Calculated properties

formula	symmetry	system	theory	result	experiment
monoclinic tetrathiafulvalene (C₆H₄S₄)	-	at 1.5 gigapascals	MS1	calculated lowest direct band-gap energy E_dir 1.554 eV	-
monoclinic C₁₀H₆Ga₂F₄N₄	C2/m	uniaxially strained by +3% along [001]	r2SCAN+D3(BJ)	calculated lowest direct band-gap energy E_dir 4.200 eV	-
chalcopyrite zinc tin nitride	-	-	B3PW91	calculated lowest direct band-gap energy E_dir 1.454 eV	-
trigonal CaSn₂Te₃	P-3m1	under biaxial strain of -2% in the (0001) plane	DFT-HSE06	calculated lowest direct band-gap energy E_dir 0.954 eV; hole eff. mass (directional harmonic avg.) 0.134 m_0; strain energy per atom 5.594 meV atom⁻¹; avg. in-plane stress (+ = tension) -1.372 GPa	-
CaSiF6	R-3	-1% uniaxial strain along [0001]	PBE0	calculated lowest direct band-gap energy E_dir 10.52 eV; median of the optical transition energies 20.18 eV	-
triclinic PF₄	P1	constrained to the AsF₄ lattice	rev-vdW-DF2	calculated lowest direct band-gap energy E_dir 5.601 eV	-
Cd4ZnSe5	I-4	-1.2% biaxial strain in the (001) plane	SCAN0	calculated lowest direct band-gap energy E_dir 2.407 eV	-
rhombohedral La₄Ti₃O₁₂	R-3	under biaxial strain of -0.8% in the (0001) plane	DFT-HSE06	calculated lowest direct band-gap energy E_dir 4.609 eV	unstrained La4Ti3O12 (R-3): band gap = 3.95 eV (powder, diffuse reflectance onset)
Ag3SbO4	C2/c	-	HSEsol	calculated lowest direct band-gap energy E_dir 0.974 eV	-
B2 calcium monotelluride	-	at 1 gigapascals	r2SCAN50	calculated lowest direct band-gap energy E_dir 2.431 eV	-
orthorhombic cadmium diphosphide	Pna2₁	-	DFT-r2SCAN	calculated lowest direct band-gap energy E_dir 1.949 eV	CdP2 (P43212): band gap = 2.02 eV (single crystal, 293 K)
cubic Ba₆ZrO₈	Fm-3m	+6.75% shear, axes [110] and [001]	DFT-PBEsol	calculated lowest direct band-gap energy E_dir 2.490 eV	-
hexagonal CaBi₂HfO₆	P-6m2	-	DFT-HSE06	calculated lowest direct band-gap energy E_dir 1.714 eV; median of the optical transition energies 7.061 eV	-
Pb4SnSe5	R-3m	at 3 GPa	GW (G0W0@r2SCAN)	calculated lowest direct band-gap energy E_dir 0.171 eV	-
normal spinel magnesium aluminium oxide	-	-	SCAN	calculated lowest direct band-gap energy E_dir 6.169 eV	-
wurtzite magnesium monosulfide	P6₃mc	initial structure: wurtzite	DFT-HSE06	calculated lowest direct band-gap energy E_dir 4.543 eV; E − E(P63mc) -8.42 meV atom⁻¹	-
rhombohedral CaPdCl₆	R-3m	-	HSE06+D3	calculated lowest direct band-gap energy E_dir 2.312 eV	-
Al5Sb3Se3	Pmm2	+1.6% uniaxial strain along [010]	HLE17	calculated lowest direct band-gap energy E_dir 1.425 eV	-
rhombohedral HgMoF₆	R-3	-	DFT-HSE06	calculated lowest direct band-gap energy E_dir 0.991 eV	-
BaIn2SnO6	R-3	on the lattice of SrIn2SnO6	DSH	calculated lowest direct band-gap energy E_dir 5.672 eV	-
monoclinic LiAlSiGeO₆	P2	ε_biax = +1% in the (010) plane, all other strains zero	PBEsol+D3(BJ)	calculated lowest direct band-gap energy E_dir 4.499 eV	-
orthorhombic LaZrNO₂	I2₁2₁2₁	-	HSE06@PBE	calculated lowest direct band-gap energy E_dir 3.914 eV	LaZrNO2 (Pnma): band gap = 2.8 eV
trigonal SnSi₂	P3m1	-	HSEsol	calculated lowest direct band-gap energy E_dir 0.192 eV	-
WMo₂S₆	-	free-standing 2D crystal	HISS	calculated lowest direct band-gap energy E_dir 2.168 eV	-